{"formula": "Bi", "sg": "Pnma", "xc": "MS1", "remark": "doubtful", "volume [Å3/atom]": 33.6, "experiment": "Bi (R-3m): volume 35.38 Å³/atom (diffraction)"}
{"formula": "yttrium arsenide (Y3As2)", "sg": "#166", "xc": "LDA", "remark": "without LO-TO splitting", "highest phonon wavenumber at q = 0 (without LO–TO splitting) [cm⁻¹]": 220}
{"formula": "Nb7Ti intermetallic", "sg": "#139", "xc": "PET-OMat-S (machine-learned potential)", "enthalpy of formation [eV atom⁻¹]": 0.01}
{"formula": "Ti3Ru intermetallic", "sg": "#225", "case": "external pressure of 10 GPa", "xc": "vdW-DF-cx", "total magnetic moment per atom [μB/atom]": 0.00}
{"formula": "AgSeO2F", "sg": "#11", "case": "in the unit cell of NaSeO2F", "xc": "M06-SX", "calculated electronic band gap [eV]": 4.37}
{"formula": "V10CuAu", "sg": "C2/m", "case": "+1.5% shear strain between [010] and [100]", "xc": "PET-OMat-S (machine-learned potential)", "ΔE vs. the undeformed cell [meV atom⁻¹]": 0.594, "shearing stress (τ) [GPa]": 0.956}
{"formula": "Fe2IrZn intermetallic", "sg": "#65", "case": "++− spin pattern", "xc": "LDA", "total magnetic moment per atom [μB/atom]": 0.37}
{"formula": "NpCuPO", "sg": "#129", "xc": "PBEsol", "volume [Å3/atom]": 13.9, "experiment": "volume 14.57 Å³/atom (100 K, diffraction)"}
{"formula": "manganese zinc gallium oxide (MnZnGa4O8)", "sg": "#216", "case": "biaxially strained by +2% in the (111) plane", "xc": "PBEsol+DMFT", "calculated electronic band gap [eV]": 2.71}
{"formula": "aluminum indium selenide (AlIn2Se3)", "sg": "#1", "case": "+2.4% uniaxial strain parallel to [010]", "xc": "HSE06+D3", "calculated electronic band gap [eV]": 1.62}
{"formula": "ordered SrAgP0.5Sb0.5", "sg": "#187", "xc": "HSE06", "volume [Å3/atom]": 26.2}
{"formula": "Ru7Co intermetallic", "sg": "#225", "case": "+1.6% biaxial strain parallel to (001), zero out-of-plane strain", "xc": "PBEsol", "DOS within ~0.2 eV of E_F [states/eV per atom]": 1.109, "ΔE vs. the undeformed cell [meV atom⁻¹]": 15.28, "average of the two in-plane principal stresses (tension taken as positive) [GPa]": 11.17}
{"formula": "HgMn6Se7", "sg": "I-4m2", "xc": "r2SCAN", "enthalpy of formation [eV atom⁻¹]": -0.80}
{"formula": "thallium magnesium hydride (Tl2MgH4)", "sg": "#139", "xc": "HSE06", "remark": "doubtful", "calculated lowest direct bandgap [eV]": 1.437}
{"formula": "ordered SnSe0.5Te0.5", "sg": "#8", "xc": "TASK", "calculated lowest direct bandgap [eV]": 1.278}
{"formula": "ordered ScIn2Te1.5S2.5", "sg": "#6", "case": "shear strain of +1.5% between the [100] and [010] directions", "xc": "OFR2", "DOS within ~0.4 eV of E_F [states/eV per atom]": 0.323}